Simulation summary

Within r²SCAN, IrAg [P-6m2, no. 187] is found to have a N(E) within ~0.2 eV of EF of 1.136 states/eV per atom.

WHfSe4 [P3m1] was studied in rev-vdW-DF2, where its formation energy equals -0.75 eV atom⁻¹.

Within GGA-PBE, HoCoB4 [Pbam] is found to have an atomic volume of 9.4 Å³ per atom.

Co2Ni2GeSi3 [Pm] was studied in r²SCAN (remark: doubtful: it includes the strain energy of another functional's geometry), where its formation energy equals -0.38 eV atom⁻¹.

Within GGA-PBEsol, CdHgS2 [Cm, no. 8] is found to have a mass density of 6.229 g cm⁻³, a nearest-neighbor distance averaged over all atoms of 2.531 Å, an a of 13.74 Å, a b-axis length of 4.148 Å, a lattice parameter c of 7.164 Å and a conventional unit cell angle β of 100.1 degrees.

AuO2 [Fd-3m] was studied in SevenNet-0 (machine-learned potential) (remark: doubtful: it includes the strain energy of another functional's geometry), where its ΔE relative to Cmcm equals 34.78 meV per atom.

MgGeO3 [P4mm] (at 1 GPa) was studied in PBE+D3(BJ), where its a equals 3.485 Å, its lattice parameter c equals 4.649 Å, its mass density equals 4.261 g cm⁻³, its nearest-neighbor distance averaged over all atoms equals 1.863 Å, its shortest Mg nearest-neighbour distance equals 2.082 Å and its distance from Mg to its farthest first-shell neighbor equals 2.082 Å. In the lab, MgGeO3 (ilmenite, R-3) at ambient pressure shows a density of 4.97 g/cm³.

Within MACE-MPA-0 (machine-learned potential), Ag2S [Fm-3m] is found to have an atomic volume of 20.3 Å³ per atom. Experimentally, Ag2S (P21/c) has a volume of 18.95 Å³/atom (diffraction).

4H-SiC [P63mc] (started as P63mc (form 2)) was studied in PET-OMat-S (machine-learned potential), where its ΔE relative to P3m1 equals 2.20 meV per atom.

Within PET-MAD-S 1.6 (machine-learned potential), YGaAlN3 [Cm, no. 8] (ordering with Cm symmetry, 57% of pairs unlike) is found to have an atomic volume of 12.8 Å³ per atom.

Within GGA-PBEsol, AgCu4PdSn2 [R3m, no. 160] is found to have a mass density of 9.742 g cm⁻³, a nearest-neighbor distance averaged over all atoms of 2.663 Å, an a of 4.396 Å, a lattice parameter c of 21.56 Å and an average distance from the Pd site to its 8 nearest neighbors of 2.672 Å.

Within GGA-PBE, Cu2AlGaS4 [I-4, no. 82] (-2% (001) biaxial strain) is found to have a conduction-band effective mass of 0.18 m₀.

NbW3S3Se5 [Pm, no. 6] (+3.6% biaxial strain in (001), no Poisson relaxation) was studied in GFN1-xTB (tight binding), where its N(E) within ~0.4 eV of EF equals 0.303 states/eV per atom, its strain-induced change in total energy equals 26.40 meV per atom and its direction-averaged in-plane stress σip (positive for tension) equals 6.034 GPa.

Ti3SSe5 [P3m1, no. 156] was studied in rev-vdW-DF2, where its mass density equals 5.016 g cm⁻³, its nearest-neighbor distance averaged over all atoms equals 2.524 Å, its a equals 3.494 Å, its lattice parameter c equals 17.86 Å and its average distance from the Ti site to its 6 nearest neighbors equals 2.533 Å.

B1 BaSe (under 1 GPa pressure) was studied in GW (G0W0@PBE), where its calculated band gap equals 2.93 eV. In experiments on BaSe (NaCl structure, Fm-3m) at ambient pressure, the band gap is 3.42 eV (2 K, indirect, X-Gamma).

spinel MgIn2O4 [Fd-3m, no. 227] (under 1.5 GPa pressure) was studied in GGA-PBEsol, where its a equals 8.923 Å, its mass density equals 5.946 g cm⁻³, its nearest-neighbor distance averaged over all atoms equals 2.066 Å and its average distance from the In site to its 6 nearest neighbors equals 2.181 Å. In the lab, MgIn2O4 (spinel, Fd-3m) at ambient pressure shows a = 8.81 Å.

ZrNiGe2 [Pmc2_1, no. 26] was studied in GGA-PBEsol, where its formation energy equals -0.41 eV atom⁻¹.

Within r²SCAN, Cs2PbSnCl6 [P4/m, no. 83] is found to have a calculated minimum vertical band gap of 1.680 eV.

Within GGA-PBE, rock-salt SnSb [Fm-3m, no. 225] (ε_[111] = +1%, uniaxial) (remark: doubtful) is found to have a ⟨ε⊥⟩ of -0.391 %.

Within PET-OMat-S (machine-learned potential), Cs6CoZnCl10 [I-42m, no. 121] (remark: without LO-TO splitting) is found to have a highest phonon wavenumber at q = 0 (without LO–TO splitting) of 301 cm⁻¹.

Ba3HfZr2O9 [Cmmm, no. 65] was studied in GGA-PBE, where its formation energy equals -3.35 eV atom⁻¹.

Within r²SCAN, enargite-type Cu3PSe4 (+0.5% (100) biaxial strain) is found to have an atomic volume of 20.5 Å³ per atom. As measured, unstrained Cu3PSe4 (Pmn21) has a volume of 20.39 Å³/atom (diffraction).

Within GGA-PBEsol, K4CuAgP2 [C2/m] (+0.5% biaxial strain in the (100) plane) is found to have a calculated minimum vertical band gap of 1.186 eV.

YAlO3 [Imma, no. 74] (ε_[001] = -0.75%, uniaxial) was studied in AM05, where its conduction-band effective mass equals 0.79 m₀.